| Crystal | Symmetry | Case | experiment | Theory | Cell volume per atom [Å^3/atom] |
|---|---|---|---|---|---|
| TlI | P2_1/m | - | TlI (Pm-3m): volume = 36.99 Å³/atom (diffraction) | r2SCAN+rVV10+SOC | 37.8 |
| MgCdPbSiPAs3 | P1 | - | - | PBEsol | 25.5 |
| SrPtGe3 | Fmm2 | - | - | AM05 | 20.3 |
| Li2CdGeS2Se2 | C2 | - | - | PET-OMAD-S (machine-learned potential) | 22.3 |
| CdTe | Cm | - | CdTe (F-43m): volume = 34.01 Å³/atom (diffraction) | bond-order (force field) | 34.1 |
| YBS3 | C2/m | +1.5% biaxial strain in the (001) plane | - | PBEsol | 17.8 |
| Ti4IrAg | P4/mmm | - | - | r2SCAN+D3(BJ)-ATM+SOC | 16.1 |
| Cr2MoVN4 | P3m1 | - | - | r²SCAN | 8.7 |